DFT results

Experimentally, unstrained CaO (Fm-3m) has a volume of 13.92 Å³/atom (300 K, diffraction).
Q: What does r²SCAN+rVV10 give for rock-salt calcium oxide (Fm$\bar{3}$m, no. 225) (-1.2% strain applied along the [110] axis)?
A: The volume is 13.7 Å³/atom.

In the lab, C14H8Se2 (Pbca) at ambient pressure shows a volume of 11.95 Å³/atom (293 K, diffraction).
Q: What does rVV10 give for C14H8Se2 (Pbca) (at 2 GPa)?
A: The volume is 10.1 Å³/atom.

Task: estimate the PET-OMat-S (machine-learned potential) result for MnGe$_4$Se$_5$ (I4, no. 79) (remark: not the ground state).
Answer: volume 22.9 Å³/atom

Task: estimate the r²SCAN+D3(BJ) result for TiZnCu₂S₄ (No. 82).
Answer: volume 18.5 Å³/atom

Task: estimate the DFT-PBEsol result for Hf$_2$N$_2$Se (P6$_3$/mmc, no. 194) (biaxially strained by -1.6% in the (0001) plane).
Answer: volume 14.4 Å³/atom

Task: estimate the DFT-PBEsol result for titanium nickel silicide (TiNi$_3$Si$_2$) (P$\bar{6}$m2, no. 187).
Answer: volume 11.9 Å³/atom

Q: What does HSE12s give for intermetallic Ni$_6$Cu$_2$Zn (Fmmm, no. 69) (remark: doubtful: it relaxed to a cell whose proportions differ from the given one's by over 8%)?
A: The volume is 12.7 Å³/atom.

Task: estimate the PET-OMat-S (machine-learned potential) result for Sr$_2$CoB$_2$O$_6$ (C2/m, no. 12).
Answer: volume 11.8 Å³/atom